1. orthorhombic Tl<sub>3</sub>VO<sub>4</sub> (thallium(I) orthovanadate) (space group #44): DD-r2SCANH with spin-orbit coupling theoretical E<sub>g</sub> 3.81 eV
2. cubic tungsten nickel silicide W<sub>6</sub>Ni<sub>16</sub>Si<sub>7</sub> (space group #225): r2SCAN theoretical E<sub>g</sub> 0.00 eV
3. tetragonal CeB<sub>4</sub>C<sub>2</sub> (space group #139): r2SCAN theoretical E<sub>g</sub> 0.00 eV
4. BaCu2Se2 (space group I4/mcm): HSE06 theoretical E<sub>g</sub> 1.24 eV [experiment: BaCu2Se2 (Pnma): band gap 1.63 eV (diffuse reflectance)]
5. triclinic sodium lutetium iron oxide Na<sub>2</sub>Lu<sub>2</sub>FeO<sub>5</sub> (space group #1): r2SCAN+U theoretical E<sub>g</sub> 1.38 eV
6. Mg6Al2O9 (space group P-31m): r2SCANh theoretical E<sub>g</sub> 6.77 eV
7. trigonal silver tantalum niobium sulfide Ag<sub>2</sub>TaNbS<sub>4</sub> (space group #156): r2SCAN+rVV10 theoretical E<sub>g</sub> 0.00 eV
8. KF·2H2O (space group Pmc21): r2SCAN+rVV10 theoretical E<sub>g</sub> 5.86 eV
9. orthorhombic LaYS<sub>3</sub> (lanthanum yttrium sulfide) (space group #63): HSE06 theoretical E<sub>g</sub> 1.59 eV [experiment: LaYS3 (P21/m): band gap 2.0 eV (at an unstated temperature)]
10. tetragonal AcB<sub>2</sub>Cl (space group #139): r2SCAN+rVV10 theoretical E<sub>g</sub> 0.00 eV
11. monoclinic cesium cobalt chloride CsCoCl<sub>4</sub> (space group #14): HSE06 theoretical E<sub>g</sub> 3.12 eV
12. triclinic C<sub>3</sub>HS<sub>2</sub>Cl<sub>3</sub> (space group #2): r2SCAN+D4 theoretical E<sub>g</sub> 2.18 eV
13. hexagonal lithium barium vanadium oxide LiBaVO<sub>4</sub> (space group #173): HSE06 theoretical E<sub>g</sub> 5.54 eV
14. orthorhombic calcium tin nitride Ca<sub>2</sub>SnN<sub>2</sub> (space group #64): r2SCAN theoretical E<sub>g</sub> 0.00 eV
15. tetragonal Hg<sub>2</sub>Si<sub>5</sub>O<sub>12</sub> (space group #81): PBE theoretical E<sub>g</sub> 3.90 eV
16. NaY2InSe4 (space group C2/m): HSE06 theoretical E<sub>g</sub> 1.73 eV
17. orthorhombic barium copper fluoride BaCuF<sub>4</sub> (space group #36): HSE06 theoretical E<sub>g</sub> 4.44 eV
18. hexagonal barium silver phosphide BaAgP (space group #194): HSE06 theoretical E<sub>g</sub> 0.79 eV
19. CdIn4Sb4Se (space group R3m): HSE06 theoretical E<sub>g</sub> 0.32 eV
20. rhombohedral thallium scandium selenide TlScSe<sub>2</sub> (space group #166): HSEsol theoretical E<sub>g</sub> 0.88 eV
21. triclinic lanthanum manganese chromium oxide La<sub>2</sub>MnCrO<sub>6</sub> (space group #2): HSE06 theoretical E<sub>g</sub> 2.60 eV
22. orthorhombic TaTe<sub>2</sub> (tantalum(IV) telluride) (space group #51), no spin: r2SCAN+rVV10 theoretical E<sub>g</sub> 0.00 eV [experiment: TaTe2 (C2/m): band gap 0 eV (metallic, no gap)]
23. AgB3S5 (space group P1): r2SCANh theoretical E<sub>g</sub> 2.60 eV
24. orthorhombic Nb-W-Pd compound Nb<sub>2</sub>WPd (space group #65): r2SCAN theoretical E<sub>g</sub> 0.00 eV